Simulation summary

[SevenNet-l3i5 (machine-learned potential)] tetragonal lithium gallate (space group #92): formation energy from the elements = -2.0 eV/atom
[PBEsol] cubic Ni1 Pt1 Si1(110) slab (space group #216), slab thickness = 9.7 Å: work function Φ = 5.1 eV
[vdW-DF-C09] orthorhombic ordered MoSe0.5Te1.5 (space group #31): formation energy from the elements = -0.3 eV/atom
[PBE] Bi1 S1 Sc3 Se2 Te3, V_Se^{×} (next to 2 Bi and 4 Sc) in a sheet, periodic cell with 20 atoms (remark: doubtful): valence band maximum below the vacuum level = 4.9 eV
[AM05] orthorhombic ordered Sc0.75Al0.25N (space group #47): mean atomic volume = 11 Å³/atom
[LDA] HfSiC2 (space group R3m), (11-20) surface, 4.9 Å film: work function Φ = 3.7 eV
[PBE0] trigonal C1 Ge2 Si2 Sn1 (space group #156): theoretical widest band gap in the vicinity of the Fermi level = 0.839 eV, theoretical electronic gap between occupied and empty levels = 0.839 eV
[LDA] trigonal ordered In0.5Ga0.5Se0.5Te0.5 (space group #156) (remark: without LO-TO splitting): maximum zone-center phonon frequency (no LO-TO splitting) = 258 1/cm
[LDA] monoclinic Ge1 Hf1 O8 Si1 Sn1 (space group #5) (remark: doubtful): harmonic average of the effective mass of holes over crystal directions = 5.525 mₑ
[r²SCAN+rVV10] magnesium oxide: theoretical electronic band gap = 5.6 eV; vs experiment: band gap = 7.8 eV (magnesia)
[PBEsol] ScAlO3 (space group R32): formation energy from the elements = -3.3 eV/atom
[PBE+D3(BJ)] Ga4Se3S (space group P3m1), Pb substituting for Ga (site 3 of 4), 25% Pb: theoretical electronic gap between occupied and empty levels = 0.000 eV
[PET-OMAD-S (machine-learned potential)] HfSnS4 (space group Imma): softest optical mode frequency at q = 0 (negative if unstable) = 41.17 1/cm
[PBEsol] monoclinic As3 Ga2 In2 N1 (space group #6): average distance from N to its 4 nearest neighbors = 2.139 Å, average distance from As to its 4 nearest neighbors = 2.532 Å
[RPBE] manganese titanate-II: maximum local spin moment = 4.377 μB; vs experiment: ordered moment = 3.9 μB (for Mn, 2 K, neutron diffraction)
[PBE] α-molybdenum disilicide: formation energy from the elements = -0.5 eV/atom; vs experiment: formation enthalpy = -131 kJ/mol (298 K, thermochemical tables)
[r2SCAN] cubic Ga3 Ti1(111) slab (space group #221), slab thickness = 9.1 Å: DOS near EF (about ±0.2 eV) = 0.320 states/eV per atom
[PBEsol] tetragonal ordered Si2.5Ge0.5N4 (space group #82): mean atomic volume = 10 Å³/atom
[PBEsol] cubic gadolinium monoxide (space group #216), Zr_Gd, 1 in every 16 substituted: DOS near EF (about ±0.4 eV) = 1.357 states/eV per atom, spin polarisation near the Fermi level = -64.44 %, net μ_spin per cell = 110.5 μB, maximum local spin moment = 6.821 μB
[SevenNet-0 (machine-learned potential)] monoclinic Al1 As2 B1(110) slab (space group #12), slab thickness = 10.5 Å: surface formation energy = 0.7 J m-2
[revPBE] fluorite-type PtIn2(111) slab, slab thickness = 7.5 Å: work function Φ = 3.9 eV
[LDA] alpha-tin selenide, freestanding sheet, layer count 2: valence band maximum below the vacuum level = 4.5 eV; vs experiment: SnSe (orthorhombic (GeS-type, Pnma)): ionisation energy = 4.92 eV ((100) face, XPS secondary cut-off)
[r²SCAN+D3(BJ)] triclinic ordered Sb2Se1.5Te1.5 (space group #2), V_Se^{×} (3-fold site), periodic cell with 30 atoms: theoretical widest band gap in the vicinity of the Fermi level = 0.252 eV, theoretical electronic gap between occupied and empty levels = 0.252 eV; vs experiment: undoped Sb2Se1.5Te1.5 (alloy): optical gap = 0.09 eV (optical properties)
[PBE] platinum(111) slab, slab thickness = 11.5 Å: ⟨dNN⟩ = 2.794 Å, separation of the film's two opposite outermost atomic planes = 9.156 Å, minimum interatomic distance = 2.787 Å
[PBE+D3(BJ)] hexagonal Bi3 Na1(0001) slab (space group #194), slab thickness = 8.4 Å (remark: doubtful: it includes the strain energy of another functional's geometry): surface formation energy = 0.5 J m-2
[PBEsol] orthorhombic ordered Zr0.5Ti0.5O2(100) slab (space group #31), slab thickness = 7.8 Å: valence band maximum below the vacuum level = 7.4 eV
[SevenNet-l3i5 (machine-learned potential)] cubic niobium-tin, Pb_Sn, 1 in every 8 substituted: energy of substitution = 1.1 eV
[r2SCAN] ZnPb (space group Pm-3m), neutral O interstitial, 32-atom cell, Pb-rich (remark: doubtful: it includes the strain energy of another functional's geometry): formation enthalpy = -2.6 eV
[PET-OMAD-S (machine-learned potential)] rhombohedral C2 Ta1 Zr1(11-20) slab (space group #166), slab thickness = 8.0 Å: surface formation energy = 3.6 J m-2
[PBE] IrCoGeSi (space group P21), (100) surface, 9.3 Å film: ⟨dNN⟩ = 2.335 Å, separation of the film's two opposite outermost atomic planes = 8.466 Å, minimum interatomic distance = 2.264 Å
[PBE] bcc Fe (space group Im-3m), (001) surface, 4.2 Å film: work function Φ = 3.8 eV; vs experiment: work function = 4.4 eV ((001) face, approximate value)
[PET-MAD-S 1.6 (machine-learned potential)] tetragonal Br1 Cl1 Zr1(100) slab (space group #129), slab thickness = 9.3 Å: surface formation energy = -0.4 J m-2